{"compound": "D022 VAl₃", "space_group": "I4/mmm, #139", "system": "+1.2% biaxial strain in the (001) plane", "method": "PBEsol", "calculated energy band gap [eV]": 0.00}
{"compound": "ScGa₂Al₃N₆", "space_group": "P3m1, #156", "method": "PBEsol", "calculated energy band gap [eV]": 2.44}
{"compound": "WMoSe4", "space_group": "P-3m1", "method": "r2SCAN+rVV10", "calculated energy band gap [eV]": 0.94, "expt.": "Mo0.5W0.5Se2 (monolayer, P63/mmc): optical gap 1.57 eV (monolayer, 300 K, photoluminescence)"}
{"compound": "B₄AlSbAs₄", "space_group": "Cm, #8", "system": "+1.5% shear strain between [010] and [001]", "method": "HSE06@PBE", "calculated energy band gap [eV]": 1.24}
{"compound": "SnSi₇", "space_group": "I-42m, #121", "method": "HSE06@PBE", "calculated energy band gap [eV]": 1.00}
{"compound": "Li₂InAlSe₄", "space_group": "I-4, #82", "method": "PBEsol", "calculated energy band gap [eV]": 2.16}
{"compound": "TiSi3O8", "space_group": "Immm", "method": "PBEsol", "calculated energy band gap [eV]": 1.71}
{"compound": "HfWN2", "space_group": "P-6m2", "system": "+4.5% biaxial strain in the (0001) plane, other dimensions held", "method": "r2SCAN", "calculated energy band gap [eV]": 0.00}